Simulation summary

Task: estimate the DFT-r2SCAN result for cubic Ag₃MnNi₂ (Fd-3m).
Answer: mass per unit volume 9.45 g/cm^3, E_hull (compound itself excluded from the hull) 166 meV atom⁻¹, cohesive energy 3.47 eV per atom and total DOS at the Fermi energy 0.36 per eV per atom

Q: What does r2SCAN+rVV10 give for trigonal CN₂O₂Tm₂ (P-3m1) (remark: 4f moments left out)?
A: The magnetic moment is 0.00 μB/atom.

Q: What does r2SCAN+U give for triclinic Cu₃KNi₃O₂₈P₈Sc (P1)?
A: The max. atomic moment is 1.75 μB, the volume magnetization μ0M is 0.00 T and the energetic preference for ferromagnetism over the lowest-lying alternative ordering is -5 meV per magnetic atom.

Task: estimate the r2SCAN+rVV10 result for BaMg2Bi2 (P3m1).
Answer: volume per atom 36.5 Å3/atom
Experimentally, BaMg2Bi2 (P-3m1) has a volume of 33.63 Å³/atom (diffraction).

Q: What does r2SCAN+rVV10 give for Zr6TaIn3C6Bi2 (P-3m1)?
A: The mass per unit volume is 8.16 g/cm^3, the E_hull (compound itself excluded from the hull) is 34 meV atom⁻¹, the cohesive energy is 6.48 eV per atom and the total DOS at the Fermi energy is 0.29 per eV per atom.

Q: What does DFT-r2SCAN give for rhombohedral Bi₄C₆Cs₂Ta₂Zr₇ (R-3)?
A: The shear modulus G is 28 GPa and the elastic modulus is 70 GPa.

Q: What does r2SCAN+rVV10 give for Tl3AsO3 (R3m)?
A: The mass per unit volume is 8.75 g/cm^3, the E_hull (compound itself excluded from the hull) is 90 meV atom⁻¹ and the cohesive energy is 3.61 eV per atom.

Q: What does r2SCAN+rVV10 give for AlAsO4 (P21/c)?
A: The theoretical E_gap is 2.70 eV.

Q: What does DFT-r2SCAN give for orthorhombic B₃PdSc (Cmcm)?
A: The theoretical E_gap is 0.00 eV.

Task: estimate the DFT-r2SCAN result for a (211)-oriented surface of cubic AuCu₄Th (F-43m).
Answer: surface energy σ 1.63 J/m2

Q: What does r2SCAN+rVV10 give for trigonal Hf₃N₁₆Na₃W₈ (P-3m1)?
A: The E_form is -0.91 eV per atom.

Q: What does r2SCAN+U give for PdTi11O24 (P2)?
A: The compression modulus is 229 GPa.

Task: estimate the DFT-r2SCAN result for TaNbIr5Zn2 (C2/m).
Answer: volume per atom 14.8 Å3/atom

Task: estimate the a fit to the RPA's screening (on r2SCAN's bands) result for monoclinic AlGa₃Li₄N₈Sr₄ (Pm).
Answer: inverse screening length 1.33 Å⁻¹

Task: estimate the DFT-r2SCAN result for hexagonal B₆N₄O₃ (P6₃/m).
Answer: shear modulus G 69 GPa and elastic modulus 168 GPa

Q: What does DFT-HSE06 give for triclinic Ba₈EuO₃₂Sr₇ (P1)?
A: The theoretical E_gap is 2.51 eV.

Task: estimate the r2SCAN+rVV10 result for monoclinic Ca₈H₁₆O₁₅Te (Cm).
Answer: energy cost of exfoliation per unit area (ΔE_exf) 13.0 meV/Å²

Task: estimate the DFT-r2SCAN result for trigonal F₃₀In₄Li₂NaRh₅ (P-3).
Answer: E_form -2.36 eV per atom

Task: estimate the DFT-HSE06 result for triclinic Cu₁₆O₃₂Y₇Zn (P1).
Answer: theoretical E_gap 1.51 eV

Q: What does DFT-r2SCAN give for orthorhombic AlF₅K₂ (Cmcm)?
A: The mass per unit volume is 2.62 g/cm^3, the E_hull (compound itself excluded from the hull) is 45 meV atom⁻¹ and the cohesive energy is 4.70 eV per atom.
When AlF5K2 (AlF5K2-3, orthorhombic Pbcn) is measured, the density is 2.97 g/cm³ (single crystal, 293 K, X-ray density, single-crystal X-ray diffraction).

Task: estimate the r2SCAN+U+rVV10 result for a (331)-oriented surface of cubic Cu₆O₈Sn (Fm-3m).
Answer: surface energy σ 1.36 J/m2

Task: estimate the r2SCAN+rVV10 result for monoclinic BF₆Ni (C2/m) (remark: the magnetic order is undecided).
Answer: max. atomic moment 0.96 μB, volume magnetization μ0M 0.13 T and energetic preference for ferromagnetism over the lowest-lying alternative ordering 0.0 meV per magnetic atom

Task: estimate the DFT-r2SCAN result for the (51-3) surface of La2BC (C2/m).
Answer: surface energy σ 0.77 J/m2

Task: estimate the DFT-PBEsol result for tetragonal Be₇Cu₁₆Ge₇PbSe₃₂Si (P-42m).
Answer: mass per unit volume 5.53 g/cm^3, E_hull (compound itself excluded from the hull) 56 meV atom⁻¹ and total DOS at the Fermi energy 0.03 per eV per atom